Compound, Space group, Case, Functional, Remark, Result, experiment
dithiobiurea, #14, -, HSE06+D3, -, calculated Eg^dir 2.728 eV, -
Mn₂Hf₂CSi₂, #139, "spin-polarized, FM", DFT (PBEsol), -, cell parameter a 3.748 Å; unit-cell edge length c 13.27 Å; crystal density 9.532 g/cm3; mean nearest-neighbour (NN) spacing 2.163 Å, -
IrCo₂, #164, +0.8% (0001) biaxial strain, r2SCAN+rVV10, -, DOS within ~0.4 eV of EF 1.114 states/eV per atom; maximum spin magnetic moment on a single atom 1.921 μ_B, -
Ti₆SnBi₂, #189, keeping the Zr₆SnBi₂ lattice, mBEEF, -, DOS within ~0.2 eV of EF 1.024 states/eV per atom, -
Nb₂MoO₆, #162, "ordered, space group P3̄1m, 33% unlike pairs", PBEsol+DMFT, -, calculated VBM–CBM gap 0.0 eV, -
Fe₃RhPt₂, #156, keeping the Ru₃RhPt₂ lattice, HSE06 hybrid DFT, -, DOS within ~0.2 eV of EF 0.449 states/eV per atom; electron spin polarization in an energy window around EF -34.96 %; maximum spin magnetic moment on a single atom 3.357 μ_B, -
Sr₄CaZn, #123, -, HSEsol, -, DOS within ~0.2 eV of EF 0.982 states/eV per atom; Hill-averaged shear modulus GH 7.55 GPa; Young's modulus E in the Hill approximation 19.48 GPa; single-crystal elastic constant C11 26.95 GPa; single-crystal elastic constant C12 7.42 GPa; single-crystal elastic constant C13 12.30 GPa, -
L10 PtFe, P4/mmm, -, PET-OMat-S (machine-learned potential), not the ground state, enthalpy of formation -0.2 eV/atom, formation enthalpy -45.9 kJ/mol (give or take 0.02)